{"formula": "Mg2AlNbO6", "sg": "R3", "xc": "r2SCAN", "theoretical energy band gap [eV]": 4.2}
{"formula": "BeTe (beryllium telluride)", "sg": "F-43m", "case": "under +1.12% shear between [110] and [001]", "xc": "HLE17", "theoretical energy band gap [eV]": 3.2, "expt.": "unstrained BeTe (zincblende, F-43m): band gap = 2.7 eV"}
{"formula": "K6Ag2IBr3", "sg": "C2", "xc": "HISS", "theoretical energy band gap [eV]": 2.4}
{"formula": "Ba3SrTa2O9", "sg": "P-3m1", "xc": "HSE06", "theoretical energy band gap [eV]": 5.0}
{"formula": "Ba2Zn3", "sg": "Immm", "xc": "HSE06", "theoretical energy band gap [eV]": 0.0}
{"formula": "Rb2MoCl4Br2", "sg": "I4/mmm", "case": "lattice fixed to that of Cs2MoCl4Br2", "xc": "HSE06", "theoretical energy band gap [eV]": 1.5}
{"formula": "NaSnP", "sg": "R3m", "xc": "r2SCAN+D3(BJ)", "theoretical energy band gap [eV]": 0.8, "expt.": "NaSnP (P63mc): band gap = 0.95 eV (powder, diffuse reflectance)"}
{"formula": "Hf2Ru", "sg": "I4/mmm", "case": "lattice fixed to that of Ti2Ru", "xc": "vdW-DF3-opt1", "theoretical energy band gap [eV]": 0.0}
{"formula": "HgB2C8N8", "sg": "P-3m1", "case": "+3% biaxial strain in the (0001) plane", "xc": "PBEsol0", "theoretical energy band gap [eV]": 7.3}
{"formula": "Co2AlSi", "sg": "P4/mmm", "xc": "HSE06", "theoretical energy band gap [eV]": 0.0}
{"formula": "InAl3Sb4", "sg": "I-42m", "xc": "WC", "theoretical energy band gap [eV]": 0.9}
{"formula": "Mo2W5", "sg": "R-3m", "case": "lattice fixed to that of Ta2W5", "xc": "OFR2", "theoretical energy band gap [eV]": 0.0}
{"formula": "ScTaO4 (scandium tantalate)", "sg": "I-4m2", "xc": "HSE06", "theoretical energy band gap [eV]": 4.3}
{"formula": "NbAs2 (niobium diarsenide)", "sg": "C2/m", "case": "+1% (001) biaxial strain", "xc": "HSE06", "theoretical energy band gap [eV]": 0.0, "expt.": "unstrained NbAs2 (C2/m): band gap = 0 eV (a metal, no gap)"}
{"formula": "Zn2SiO4 (zinc silicate)", "sg": "Cmc21", "xc": "r2SCAN", "theoretical energy band gap [eV]": 3.0, "expt.": "Zn2SiO4 (willemite, R-3): band gap = 5.4 eV"}
{"formula": "ZrPt3Si2", "sg": "P6/mmm", "case": "lattice fixed to that of ZrCo3Si2", "xc": "BEEF-vdW", "theoretical energy band gap [eV]": 0.0}